ThCu2 (P6/mmm): calculated and measured properties

Lattice constant a: calculated: DFT (r2SCAN) 4.364 Å; DFT-PBEsol 4.347 Å | experiment: 4.35 Å (AlB2 type (C32), X-ray powder diffraction); 4.37 Å (diffraction)
Lattice constant c: calculated: DFT (r2SCAN) 3.487 Å; DFT-PBEsol 3.407 Å | experiment: 3.47 Å (AlB2 type (C32), X-ray powder diffraction); 3.472 Å (diffraction); 3.45 Å (AlB2 type)
Volume: calculated: DFT (LDA) 18.02 Å³/atom; PET-OMat-S (machine-learned potential) 19.37 Å³/atom; DFT-PBE 19.5 Å³/atom; MACE-MPA-0 (machine-learned potential) 19.71 Å³/atom; DFT (r2SCAN) 19.19 Å³/atom; DFT-PBEsol 18.58 Å³/atom; PET-MAD-S 1.6 (machine-learned potential) 19.67 Å³/atom; r2SCAN+rVV10 18.9 Å³/atom; rVV10 19.92 Å³/atom | experiment: 19.02 Å³/atom (diffraction); 19.29 Å³/atom (diffraction)